Simulation summary

compound	space group	case	lab value	method	remark	result
Hf$_{2}$ZrSnS$_{8}$	P1, #1	P1-ordered	-	r2SCAN+D3(BJ)	doubtful	CBM effective mass 0.54 mₑ
Si3GeC4	Amm2	-	-	MACE-MPA-0 (machine-learned potential)	-	atomic volume 11.5 Å³/atom
paraelectric lithium tantalate	-	-	LiTaO3 (R3c): volume = 10.56 Å³/atom (diffraction)	DFT (PBEsol)	-	atomic volume 10.6 Å³/atom
Mo$_{4}$IrRhCu$_{2}$	P4/mmm, #123	-	-	LDA (VWN)	-	electronic density of states near the Fermi level (within about 0.2 eV) 1.143 states/eV per atom
MnFe$_{14}$Co	Cmmm, #65	-0.5% strain applied along the [100] axis	-	MEAM (force field)	-	strain-induced change in total energy 0.118 meV/atom; uniaxial stress (+ tensile, − compressive) -0.654 GPa
La$_{2}$Ru$_{3}$CoAl$_{4}$	P$\bar{4}$m2, #115	with the lattice vectors of La$_{2}$Ru$_{3}$CoGa$_{4}$	-	r2SCAN meta-GGA	-	compression modulus 112 GPa
cubic Ba2MgUO6	Fm-3m	(111) in-plane biaxial strain of +3%, no out-of-plane cell relaxation	-	PBEsol+D4	-	mean high-frequency relative permittivity 4.334; long-wavelength refractive index n$_{∞}$ averaged over polarisation directions 2.082; double refraction (n$_{e}$ − n$_{o}$) -0.007
SnS (tin monosulfide)	P2$_{1}$/m, #11	-	SnS (Pnma): electron mass = 0.45 m_e (density-of-states, approximate)	DFT-LDA	-	CBM effective mass 0.23 mₑ
Pd$_{5}$Cu	Cmmm, #65	(001) in-plane biaxial strain of +1.5%, no out-of-plane cell relaxation	-	DFT (PBEsol)	-	electronic density of states near the Fermi level (within about 0.2 eV) 1.411 states/eV per atom; ⟨σ$_{∥}$⟩ (tension positive) 5.728 GPa
Ag2CoSnS4	I-4	+1% biaxial strain in the (001) plane, other dimensions held	-	MACE-MPA-0 (machine-learned potential)	-	strain-induced change in total energy 1.533 meV/atom; ⟨σ$_{∥}$⟩ (tension positive) 1.053 GPa
Cr3Mo3Si2	R-3	at 7.5 GPa	-	r2SCAN meta-GGA	-	lattice parameter a 6.601 angstrom; c 16.09 angstrom; D$_{calc}$ 8.205 g cm⁻³; ⟨d$_{NN}$⟩ 2.342 angstrom; min. Cr–1NN distance 2.202 angstrom; longest center-to-vertex distance in the Cr coordination polyhedron 2.349 angstrom
Cr$_{8}$N	P4$_{2}$/mnm, #136	-	-	PET-OMat-S (machine-learned potential)	-	elastic stiffness constant C$_{44}$ 104.3 GPa; VRH Poisson's ratio 0.280; longitudinal wave velocity of the polycrystalline aggregate 6.966 km/s; isotropic aggregate V$_{S}$ 3.848 km/s; Debye temperature derived from elastic moduli 573.8 K
RuAg$_{2}$CuO$_{4}$	P2/m, #10	with the lattice vectors of FeAg$_{2}$CuO$_{4}$	-	r2SCAN meta-GGA	-	electronic density of states near the Fermi level (within about 0.2 eV) 0.371 states/eV per atom; spin polarization near E$_{F}$ -5.41 %; maximum spin magnetic moment on a single atom 1.300 μB
Sn$_{5}$SSe$_{4}$	C2/m, #12	under 1.5 GPa	-	DFT (PBEsol)	-	reflectance R at λ = 589 nm 65.78 %; refractive index at 589 nm 4.761; imaginary part of the refractive index at 589 nm 4.739; refractive index at 193 nm 1.116; imaginary part of the refractive index at 193 nm 1.660
Cr$_{3}$PtAu$_{4}$	P2/m, #10	-1.2% strain applied along the [100] axis	-	r2SCAN meta-GGA	-	electronic density of states near the Fermi level (within about 0.4 eV) 0.523 states/eV per atom; maximum spin magnetic moment on a single atom 3.814 μB; strain-induced change in total energy 1.988 meV/atom; uniaxial stress (+ tensile, − compressive) -2.777 GPa
HfS$_{5}$	Cmcm, #63	-	-	r2SCAN meta-GGA	doubtful: it includes the strain energy of another functional's geometry	ΔE$_{f}$ -0.78 eV atom⁻¹
CoFe$_{6}$Ni$_{7}$	P4/mmm, #123	-	-	PET-OMat-S (machine-learned potential)	-	elastic stiffness constant C$_{44}$ 122.3 GPa; VRH Poisson's ratio 0.288; longitudinal wave velocity of the polycrystalline aggregate 5.798 km/s; isotropic aggregate V$_{S}$ 3.166 km/s; Debye temperature derived from elastic moduli 470.6 K
LiLa$_{2}$FeO$_{6}$	R$\bar{3}$, #148	uniaxially strained by +1.5% along [0001], zero transverse strain	-	LDA+U	not the ground state	CBM effective mass 1.43 mₑ
1T-tungsten disulfide	-	-	-	mTASK	-	electronic density of states near the Fermi level (within about 0.2 eV) 0.335 states/eV per atom; mean carrier speed at the Fermi energy 4.901 10⁵ m/s
CaB$_{2}$O$_{4}$ (calcium metaborate)	I4/m, #87	-	-	DFT (PBEsol)	-	lowest zone-center optical phonon frequency (negative if imaginary) -143.8 1/cm
C$_{5}$H$_{8}$N$_{4}$O$_{4}$	Cc, #9	under 2 GPa	-	rVV10	-	CBM effective mass 3.75 mₑ
Sc$_{4}$AlSiNO$_{8}$	P2$_{1}$/c, #14	-	-	MACE-MPA-0 (machine-learned potential)	-	compression modulus 144 GPa
TlNaBi$_{2}$Ti$_{4}$O$_{12}$	Amm2, #38	-	-	SevenNet-0 (machine-learned potential)	without LO-TO splitting	highest Γ-point phonon frequency 824 1/cm
MgZn5Te6	P3m1	-	-	MACE-MPA-0 (machine-learned potential)	-	lowest zone-center optical phonon frequency (negative if imaginary) 23.31 1/cm